With SevenNet-0 (machine-learned potential), we obtain for CoPt3Al6 (P3m1, No. 156) (remark: without LO-TO splitting) a highest zone-center phonon of 322 cm-1.
With SevenNet-l3i5 (machine-learned potential), we obtain for dimanganese antimonide (P4/nmm, No. 129) (strained +4.5% in shear between [001] and [110]) (remark: not the ground state) an energy relative to the unstrained cell of 3.988 meV/atom and a shear stress of 1.618 GPa.
With PBE, we obtain for Ti2SiGe (P2/m, No. 10) (uniaxial [100] strain of -3.6%) a volume of 15.1 Å³/atom.
With PBEsol, we obtain for Na3LiS4 (P-6m2, No. 187) (uniaxial [0001] strain of -3%, laterally clamped) a mean distance to the nearest neighbour of 2.462 Å, a shortest distance from Li to its first shell of neighbours of 2.709 Å and a longest distance from Li to its first shell of neighbours of 2.709 Å.
Calculations on Mn3Co6Ga2Si (I4/mmm, No. 139) ((001) in-plane biaxial strain of -0.5%) with MACE-MPA-0 (machine-learned potential) yield a volume of 11.5 Å³/atom.
With PET-OMAD-S (machine-learned potential), we obtain for BVO (P-4m2, No. 115) a lowest optical phonon at the zone centre (negative if imaginary) of -260.1 cm⁻¹.
With PBEsol, we obtain for InScO3 (R3c, No. 161) a volume of 12.2 Å³/atom.
When SiO2 (P41212) is measured, the volume is 14.27 Å³/atom (296 K, diffraction). Calculations on alpha-cristobalite SiO2 (P41212) with BKS (force field) yield a volume of 13.2 Å³/atom.
Calculations on a 2D sheet of CaH2O2 with HSE06@PBE yield a calculated smallest direct gap of 5.368 eV.
With PET-OMAD-S (machine-learned potential), we obtain for NbTaC2 (R3m, No. 160) a shear modulus (Hill average) of 63.97 GPa, a Young's modulus (Hill average) of 174.9 GPa, an elastic constant C11 of 316.1 GPa, an elastic constant C12 of 177.5 GPa, an elastic constant C13 of 166.7 GPa and an elastic constant C33 of 321.6 GPa.
Calculations on Ag2Li3F5 (I4/mmm, No. 139) (pressurized to 3 GPa) with PBEsol (remark: doubtful) yield a density of states within about 0.2 eV of the Fermi level of 0.225 states/eV per atom.
Calculations on Mg2CaHgO4 (R3m) (at 20 GPa) with PBE+D3(BJ) yield a change in volume of -10.99 %.
With LDA, we obtain for CaAl2ZrO6 (Imm2, No. 44) (remark: doubtful: it includes the strain energy of another functional's geometry) a formation energy of -3.63 eV/atom.
When CO2 (Pa-3) is measured, the volume is 14.82 Å³/atom (150 K, diffraction). Calculations on alpha-cristobalite-like CO2 (P41212) with PBE yield a volume of 7.8 Å³/atom.
With PBEsol, we obtain for thorium diantimonide (P4/nmm, No. 129) a density of states within about 0.2 eV of the Fermi level of 0.407 states/eV per atom.
With PBE, we obtain for C15 HfW2 a density of states within about 0.2 eV of the Fermi level of 0.439 states/eV per atom.
Calculations on Sn2Si5Ge (P3m1) (+1% uniaxial strain along [11-20], other dimensions held) with MACE-MPA-0 (machine-learned potential) yield an energy relative to the unstrained cell of 0.855 meV/atom and a uniaxial stress, positive in tension of 1.124 GPa.
With MACE-MPA-0 (machine-learned potential), we obtain for AuAl2Bi2 (C2/c, No. 15) a lowest optical phonon at the zone centre (negative if imaginary) of 28.68 cm⁻¹.
With revPBE, we obtain for indium(III) phosphide (P6_3/mmc, No. 194) (remark: doubtful: it includes the strain energy of another functional's geometry) an energy relative to the zinc blende structure of 328.5 meV/atom.
Calculations on Ni3AgCu2Bi2 (Pmm2, No. 25) (uniaxial [010] strain of -1.6%) with LDA yield a density of states within about 0.2 eV of the Fermi level of 0.655 states/eV per atom.
With PBE0@PBE, we obtain for monoclinic soda ash ((001) in-plane biaxial strain of -0.75%) a calculated band gap of 6.47 eV.
Calculations on PbZnSiS4 (R3m, No. 160) (pressurized to 1.5 GPa) with PBE+D3(BJ) yield a calculated band gap of 0.00 eV.
When WN (P-6m2) is measured, the volume is 10.23 Å³/atom (diffraction). Calculations on WC-type tungsten mononitride with vdW-DF-cx yield a volume of 10.2 Å³/atom.
With LDA, we obtain for In2TeSe (R3m, No. 160) a formation energy of -0.39 eV/atom.
Experimentally, unstrained Te (P3121) has a volume of 33.99 Å³/atom (diffraction). Calculations on t-tellurium (uniaxial [1-100] strain of +1%) with r2SCAN+D4 yield a volume of 34.8 Å³/atom.
With LDA, we obtain for Cd2SnGeO6 (R3) (remark: doubtful) a hole mass (harmonic mean over directions) of 2.505 m_e.
Calculations on Ti3Nb2Ru5 (P2/m, No. 10) (uniaxial [100] strain of +1.6%) with PBEsol yield a volume of 14.7 Å³/atom.
Calculations on Ga2AlAs2Sb (Cm) (-0.75% uniaxial strain along [001]) with PBE yield a calculated smallest direct gap of 0.371 eV.
Calculations on Hf2TiN2O (I4/mmm, No. 139) with PBEsol yield a density of 11.52 g/cm³, a mean distance to the nearest neighbour of 2.174 Å, a lattice constant a of 3.136 Å, a lattice constant c of 13.16 Å and a mean distance from the Hf site to its 6 nearest neighbours of 2.215 Å.
With PBEsol, we obtain for Cs4PdNiAs4 (C2/m, No. 12) a lattice constant a of 14.73 Å, a lattice constant b of 7.018 Å, a lattice constant c of 6.169 Å, a density of 5.189 g/cm³, a mean distance to the nearest neighbour of 2.812 Å and a β of the conventional cell of 91.33 °.
With PBEsol, we obtain for TiZrC2 (P6_3mc, No. 186) a volume of 12.9 Å³/atom.
Calculations on Li2TaNbO6 (R-3) (+1% biaxial strain in the (0001) plane) with PBE yield a lattice constant a of 5.261 Å, a lattice constant c of 13.76 Å, a density of 5.799 g/cm³, a mean distance to the nearest neighbour of 2.007 Å, a shortest distance from Ta to its first shell of neighbours of 2.002 Å and a longest distance from Ta to its first shell of neighbours of 2.002 Å.